Simulation summary

With SevenNet-l3i5 (machine-learned potential), we obtain for MgSnP2 (space group P3m1, #156) a mean atomic volume of 25.8 Å^3/atom.
With DFT (r2SCAN), we obtain for Ta2W2Mo3 (space group C2/m, #12) a mean atomic volume of 16.3 Å^3/atom.
With DFT-PBE, we obtain for InGaP2 (space group Pmn21) (-0.75% biaxial strain in the (001) plane) a mean atomic volume of 23.3 Å^3/atom.
Calculations on La2Ag4ZnGa (space group R-3m) with DFT-PBE yield a mean atomic volume of 22.9 Å^3/atom.
Calculations on InAl2As3 (space group P3m1, #156) (uniaxial strain ε = +1.6% along [0001]) with DFT-PBEsol yield a mean atomic volume of 24.8 Å^3/atom.
When Cr2O3 (R-3c) is measured, the volume is 9.64 Å³/atom (diffraction). Calculations on Cr2O3 (space group R-3c) with DFT-PBEsol yield a mean atomic volume of 9.3 Å^3/atom.
With DFT (r2SCAN), we obtain for CsKMgSe2 (space group P-4m2, #115) a mean atomic volume of 34.2 Å^3/atom.
With DFT-PBE, we obtain for Pr2Ni2In (space group P4/mbm, #127) a mean atomic volume of 22.1 Å^3/atom.
Calculations on BaPbNb2O6 (space group P4/mmm, #123) (P4/mmm atomic arrangement with 67% mixed pairs) with DFT-PBEsol yield a mean atomic volume of 13.3 Å^3/atom.
Calculations on TaSiCSn (space group Pmm2, #25) (ε_biax = -1.6% in the (001) plane) with DFT-PBEsol yield a mean atomic volume of 16.1 Å^3/atom.
Calculations on ScGa2Al2N5 (space group R3m) with DFT-PBEsol yield a mean atomic volume of 11.6 Å^3/atom.
With LAK, we obtain for NbTaSi2 (space group Pmmm, #47) a mean atomic volume of 16.0 Å^3/atom.
With DFT-PBE, we obtain for CaCu5 (space group P6/mmm, #191) a mean atomic volume of 15.5 Å^3/atom.
With PBE+D3(BJ), we obtain for Mo2S2SeTe (space group P3m1, #156) (ε_biax = -1.5% in the (0001) plane) a mean atomic volume of 18.9 Å^3/atom.
In the lab, CdO (Fm-3m) shows a volume of 12.95 Å³/atom (diffraction). Calculations on CdO (space group Fm-3m) with DFT (LDA) yield a mean atomic volume of 12.4 Å^3/atom.
Calculations on InGa2BP4 (space group P3m1, #156) with PET-OMat-S (machine-learned potential) yield a mean atomic volume of 19.8 Å^3/atom.